Crystal, Symmetry, System, experiment, Functional, Remark, V/N [Å^3/atom]
tetragonal Li2HgTe2, I4/mmm, -, -, HSE06, -, 30.5
tetragonal CrWSb4, I422, -, -, HSE06, -, 20.9
cubic TiTaCr4, F-43m, -, -, LDA, -, 12.9
spinel MgV2O4, Fd-3m, +3% biaxial strain in the (001) plane, unstrained MgV2O4 (Fd-3m): volume = 10.66 Å³/atom (diffraction), MACE-MPA-0 (machine-learned potential), not the ground state, 11.7
tetragonal Zr2Ni2AlSb, I-42d, -, -, HSE06, -, 18.0
cubic ordered La3Al0.5In0.5C, Fm-3m, -, -, N12-SX, -, 29.0
tetragonal TaNbCu3Al3, P4mm, -1.5% isotropic strain within the (001) plane, -, HSEsol, -, 14.2
hexagonal Ta3W2N5, P-6m2, -, -, PBEsol, -, 10.4
tetragonal PtPd3, I4/mmm, -, -, EAM (force field), -, 14.6
CaCd2Ga2N4, Cm, -, -, r2SCAN, -, 13.8
tetragonal CaY2InO, P4/mmm, -, -, OFR2, -, 21.5
cubic NiCuTe, F-43m, 5 GPa, -, PBEsol, -, 15.5